Simulation summary

With r²SCAN+D3(BJ), we obtain for TaCl4 (C2/m) a calculated widest DOS gap near the Fermi level EF of 1.403 eV and a calculated electronic gap between occupied and empty levels of 1.403 eV.
With r2SCAN meta-GGA, we obtain for TaNb (R-3m) a formation energy from the elements of 0.11 eV atom⁻¹.
Calculations on S_N (6-fold site) in orthorhombic Ba₂VN₃ (Cmcm) (1 in 18) with PET-OMat-S (machine-learned potential) yield a substitution energy of 0.16 eV.
With OFR2, we obtain for trirutile WV₂O₆ a total magnetization of the cell of 8 μB and a largest atomic spin magnetic moment of 1.724 μB. As measured, WV2O6 (P42/mnm) has an ordered moment of 0.9 μB (for V, neutron powder diffraction).
Calculations on the (110) surface of SrY4In5 (P4/mmm) (10.6 Å film) with r2SCAN meta-GGA yield a workfunction of 3.48 eV.
With r2SCAN meta-GGA, we obtain for B substituting for Ge in Cu2CoGeS4 (I-42m) (1 in 4) (remark: not the ground state) an a-axis lattice constant of 5.171 Å, a lattice parameter c of 10.48 Å, a doped-site bond distance d_avg, averaged over the 4 nearest neighbours of 1.970 Å and a per-atom volume change ΔV/V0 of -3.439 %.
With HSE06 hybrid DFT, we obtain for Fe_Mn in tetragonal YMnCrSi₂ (I4̄m2) (1 in 5) (remark: doubtful: the run may have ended in a false, metastable or unconverged electronic or spin state) a substitution energy of 0.49 eV.
With HSE06 hybrid DFT, we obtain for tetragonal La₃Cu₂Zn(110) (P4/mmm) (5.1 Å film) a calculated band-gap energy of 0.00 eV.